Benchmark for C12H16Cl4N2O6Pd (P-1)

Volume
- calculated, r2SCAN+rVV10: 10.73 Å³/atom
- experiment: 11.31 Å³/atom (173 K, diffraction)